Computed values

Compound & Space group & Theory & Result & measured \\
\hline
Li$_2$ThTeO$_6$ & No. 84 & HSE06 & computed bandgap 5.13 eV & - \\
KVF$_3$ (potassium vanadium trifluoride) & No. 140 & r2SCAN+rVV10 & volume 13.8 Å³/atom & KVF3 (Pm-3m): volume 14.10 Å³/atom (diffraction) \\